Calculated properties

[DFT-r2SCAN] (1 1 0)-oriented Co₂ZnGe surface in No. 123, 10.0 Å film: work function = 4.9 eV
[evGW@r2SCAN] ZnTiF6 in P-31c, Hf substituting for Ti, 1 in 6: computed widest gap near the Fermi level = 10.88 eV, computed gap between filled and empty levels = 10.88 eV
[r2SCAN+rVV10] W₂SSe₃ in No. 156, neutral Se antisite on the S site (site 2 of 2), 48-atom cell: mean outward shift of the defect site's first shell of neighbours = 0.034 Å, largest shift of a host atom = 0.036 Å
[DFT-r2SCAN] Ni₃Si₄ in No. 166, Al substitutional on Si (6-fold site), 1 in 16: substitution energy = -0.3 eV
[HISS] CaZnAs in C2/m, (110) surface, 11.6 Å film: ionization potential = 3.4 eV
[DFT-r2SCAN] LiCa₂Y₃S₆ in No. 12: mean distance from Ca to its 6 nearest neighbours = 2.803 Å, mean distance from Li to its 6 nearest neighbours = 2.767 Å
[r2SCAN+SOC] Ti₂MnIn in No. 123, Hg substitutional on In, 1 in 8 (remark: doubtful: it includes the strain energy of another functional's geometry): substitution energy = 0.1 eV
[DFT-r2SCAN] ZrNi₈Zn₃ in No. 156, Al substitutional on Zn (next to 12 Ni, 1 Zn and 3 Zr), 1 in 9: density of states within about 0.4 eV of the Fermi level = 0.946 states/eV per atom
[DFT-r2SCAN] C49 TiSi₂ in No. 63: lattice constant a = 3.528 Å, lattice constant b = 13.51 Å, lattice constant c = 3.564 Å [measured: TiSi2 (Cmcm): a = 3.55, b = 13.49, c = 3.55 Å (film, X-ray diffraction, on the paper's own axes)]
[DFT-r2SCAN] Mo₃VSe₄Te₄ in No. 1, neutral Te vacancy (site 3 of 4), 24-atom cell, from the pure elements (remark: doubtful: it includes the strain energy of another functional's geometry): formation energy = 2.2 eV
[r2SCAN+rVV10] HfZrTaS₆ in No. 149, neutral S vacancy, 27-atom cell: density of states within about 0.4 eV of the Fermi level = 0.407 states/eV per atom
[PET-OMAD-S (machine-learned potential)] SrTiIr in P4/nmm, (100) surface, 6.4 Å film: surface energy = 1.2 J/m2